First-principles data

MgC2 in I4/mmm by PBEsol => minimum optical phonon frequency ω_min at the Γ point (imaginary modes negative) 170.1 cm⁻¹, one-third of the trace of the high-frequency dielectric tensor 4.615, direction-averaged n(0) 2.148, birefringence Δn (n_e − n_o) 0.377
AuAsO2 in C2/m by PBEsol => ⟨d_NN⟩ (As site, 6-fold coordination) 2.231 angstrom
RhPt8 in I4/mmm, [001] axis strained by +1.5%, remaining dimensions unchanged by r2SCAN => average DOS within approximately ±0.2 eV of the Fermi level 1.853 states/eV per atom, strain-induced change in total energy 3.698 meV atom⁻¹, σ (uniaxial, tension positive) 4.898 GPa
SnZnSe2 in P3m1, at 6 GPa by r2SCAN (remark: doubtful: the gap is so narrow that the bands may be crossed or inverted) => calculated lowest direct band-gap energy E_dir 0.526 eV
FeTaTe3 in P21/m, antiferromagnetic order between adjacent (010) planes by rev-vdW-DF2 => calculated E_g 0.00 eV
Rb2PbI4 in C2/m by r2SCAN => enthalpy of formation -1.45 eV/atom
ZrSn2S6 in P-31m by vdW-DF2 (remark: doubtful: the gap is so narrow that the bands may be inverted) => electron effective mass m* 0.50 mₑ
V5Se2S2 in C2/m by r2SCAN => shortest S nearest-neighbour distance 2.320 angstrom, longest S–X distance (X = first-shell neighbor) 2.480 angstrom
Sr2LiZn2Sb3 in P63/mmc, at 0.5 GPa by r2SCAN => a 4.603 angstrom, c-axis lattice parameter 23.80 angstrom, mass density 5.156 g/cm³, mean nearest-neighbor separation 2.874 angstrom, ⟨d_NN⟩ (Li site, 3-fold coordination) 2.658 angstrom
Mg2PdO3 in Immm, +4.5% shear, axes [100] and [010] by MACE-MPA-0 (machine-learned potential) => strain-induced change in total energy 4.496 meV atom⁻¹, shear component of the stress tensor 3.117 GPa
HfTaNb2S8 in C2/m, (100)-plane biaxial strain: +3% by r2SCAN+D3(BJ) => average DOS within approximately ±0.4 eV of the Fermi level 0.419 states/eV per atom, strain-induced change in total energy 21.11 meV atom⁻¹, mean in-plane normal stress in the tension-positive convention 5.229 GPa
Cu3AuS2 in R32 by LDA => enthalpy of formation -0.11 eV/atom
Sc3O in P6322, (0001) biaxial strain, ε_∥ = +1.5%, ε_⊥ = 0 by PBEsol => average DOS within approximately ±0.2 eV of the Fermi level 1.418 states/eV per atom, strain-induced change in total energy 4.613 meV atom⁻¹, mean in-plane normal stress in the tension-positive convention 3.108 GPa
Ba2Pd2SeS3 in Ima2 by HSE12 => calculated E_g 1.69 eV
Co8Pt in I4/mmm, with the lattice vectors of Co8Ni by PBEsol+DMFT => largest long-lived d-shell local moment in the paramagnetic state 0.695 Bohr magnetons, largest unscreened (instantaneous) d-shell local moment 1.601 Bohr magnetons, effective mass enhancement 2.077
InAl2BP4 in Imm2 by r2SCAN (remark: doubtful: the average over energy may be far from the value at the Fermi level itself, and can even change the other way) => average DOS within approximately ±0.2 eV of the Fermi level 0.348 states/eV per atom
Co2FeSi in Fm-3m, +1.8% shear, axes [001] and [110] by PBEsol => average Fermi velocity 2.049 10⁵ m/s, spin polarisation near the Fermi level -70.77 %, highest spin moment of any atom 2.666 Bohr magnetons, strain-induced change in total energy 1.595 meV atom⁻¹, shear component of the stress tensor 2.631 GPa; vs experimental value: unstrained Co2FeSi (L2_1 full Heusler, Fm-3m): ordered moment 2.6 μB (for Fe, 300 K, XMCD at L2)
TaAsSe in P4/nmm by PBEsol (remark: doubtful: the cell is unstable against strain in DFT) => elastic constant C11 104.1 GPa, elastic constant C12 167.0 GPa, elastic constant C13 102.9 GPa, elastic constant C33 216.8 GPa, elastic constant C44 1.97 GPa
CdGe2 in R-3m by LDA => cell volume per atom 21.1 Å3/atom
Pt4GeS5 in R-3m by PBEsol => cell volume per atom 15.8 Å3/atom
AlGaS2Se in Cmc21, (010)-plane biaxial strain: +0.8% by vdW-DF-cx => electron effective mass m* 0.42 mₑ
MnNiGe in P63/mmc, ↑↓↑↓ spin order by HSE06 (remark: doubtful) => relative total energy (ferromagnetic start = 0) 150.1 meV per Mn atom
WOF4 in C2/c by r2SCAN+rVV10 => cell volume per atom 14.2 Å3/atom; vs experimental value: WOF4 (C2/m): volume 14.86 Å³/atom (diffraction)
Ga3AlBSb5 in R3m by PBEsol => enthalpy of formation 0.08 eV/atom
Na5H4F in R-3m, (0001) biaxial strain, ε_∥ = +1%, ε_⊥ = 0 by DD-r2SCANH => calculated E_g 6.44 eV
Fe2CoGe in F-43m by LDA (remark: without LO-TO splitting) => highest phonon wavenumber at q = 0 (without LO–TO splitting) 271 cm⁻¹
In4GaSb5 in R-3m, at 2 GPa by EV93 => average DOS within approximately ±0.2 eV of the Fermi level 0.570 states/eV per atom
LaIrInGa4 in P4/mmm by PBEsol => enthalpy of formation -0.55 eV/atom
6H-silicon carbide in P63mc, +1.5% shear, axes [1-100] and [11-20] by HSE06 => electron effective mass m* 0.51 mₑ; vs experimental value: unstrained SiC (6H, P63mc): electron mass 0.69 m_e
Cu2PbSeTe2 in Cmc21 by r2SCAN => cell volume per atom 28.1 Å3/atom
Ag2Cu5 in C2/c by EAM (force field) => cell volume per atom 13.7 Å3/atom
Zn2InSn2 in I4/mmm by r2SCAN+SOC => cell volume per atom 23.5 Å3/atom